First-principles data

crystal; space group; system; method; remark; result; experiment
platinum diselenide; P-3m1, trigonal; -; PBEsol, harmonic, on the crystal relaxed again in that; "relaxed again to a c axis 8% shorter than its ground state's; without LO-TO splitting"; top zone-centre optical mode 217 cm-1; -
BaTe4O9; C2/c; -; BLYP; -; computed smallest valence-to-conduction band separation at the same k-point 3.15 eV; -
CaZn2; Imma, orthorhombic; -; AM05; -; "unit-cell edge length a 4.512 Å; unit-cell parameter b 7.262 Å; length of lattice vector c 7.407 Å"; a = 4.591, b = 7.337, c = 7.667 Å (on the paper's own axes)
alpha-sodium thiophosphate; -; -; PBEsol, harmonic, on the crystal relaxed again in that; without LO-TO splitting; top zone-centre optical mode 551 cm-1; highest zone-centre phonon = 570 cm⁻¹ (powder, 100 K, Raman)
CsCl-type ScIr; -; -; rev-vdW-DF2; -; heat of formation -1.06 eV per atom; formation enthalpy = -180 kJ/mol, or -0.93 eV per atom (give or take 0.031, by direct synthesis calorimetry)
C14 LaOs2; -; -; BEEF-vdW; -; "unit-cell edge length a 5.394 Å; length of lattice vector c 9.312 Å"; a = 5.419, c = 9.083 Å (MgZn2 type (C14))
perovskite strontium germanate; -; -; r²SCAN0; of the electrons alone, at long wavelengths; "optical refractive index 1.93; Δn 0.000"; -
Na7Co2O6; C2/c, monoclinic; -; PBE; -; heat of formation -1.25 eV per atom; -
eulytine (bismuth orthosilicate); -; -; PBE+D3; -; unit-cell edge length a 10.320 Å; a = 10.278 Å (diffraction)
rutile-type zinc fluoride; -; -; revTPSS; -; "stiffness matrix element C33 191 GPa; stiffness matrix element C44 34.2 GPa; stiffness matrix element C66 80.6 GPa"; C33 = 192.2 GPa, C44 = 39.5 GPa, C66 = 80.7 GPa
half-Heusler HoNiSb; -; -; PBE+D3; -; heat of formation -0.94 eV per atom; -
NaYTe4O10; P42/nbc, tetragonal; on the r2SCAN structure; LC-ωPBE; -; computed band gap 9.68 eV; -
cobalt triantimonide skutterudite; -; -; PBE+D3; -; "stiffness matrix element C33 202 GPa; stiffness matrix element C44 52.6 GPa; stiffness matrix element C66 52.6 GPa"; -
tin(IV) fluoride; I4/mmm, tetragonal; -; rVV10; -; heat of formation -2.46 eV per atom; formation enthalpy = -1171 kJ/mol
2H-molybdenum diselenide; P63/mmc, hexagonal; -; r²SCAN; -; mean atomic volume 21.7 Å³ per atom; -
TlAsSe2; P21/c; -; r²SCAN+D4; -; heat of formation -0.29 eV per atom; -
fluorite calcium fluoride; -; -; LAK; without LO-TO splitting; top zone-centre optical mode 335 cm-1; highest zone-centre phonon = 320 cm⁻¹ (fluorite, Raman spectroscopy)
BaCuTeF; P4/nmm, tetragonal; -; PBE; -; heat of formation -1.93 eV per atom; -
sodium indate; R-3m, rhombohedral; -; rVV10; -; "unit-cell edge length a 3.294 Å; length of lattice vector c 16.438 Å"; a = 3.235, c = 16.35 Å (CsCl2I type)
YAuGe; P63mc, hexagonal; -; MS2; -; "unit-cell edge length a 4.407 Å; length of lattice vector c 7.293 Å"; a = 4.406, c = 7.301 Å (single crystal, 295 K, single-crystal X-ray diffraction)
orthorhombic germanium monosulfide; -; -; RPBE; "it relaxed far from the starting structure; of the electrons alone, at long wavelengths"; "optical refractive index 2.24; Δn 0.868"; refractive index = 3.48 (at 589 nm)
palladium cobaltate delafossite; -; -; r²SCAN0; -; bulk modulus B 247 GPa; bulk modulus = 224 GPa (3-layer polytype, powder, high-pressure XRD to 10 GPa)
B2 zirconium cobalt; -; -; rev-vdW-DF2; -; heat of formation -0.32 eV per atom; formation enthalpy = -71.6 kJ/mol (298 K, direct synthesis calorimetry)
C40 tantalum disilicide; P6422, hexagonal; -; PBEsol; -; mean atomic volume 14.3 Å³ per atom; volume = 14.47 Å³/atom (diffraction)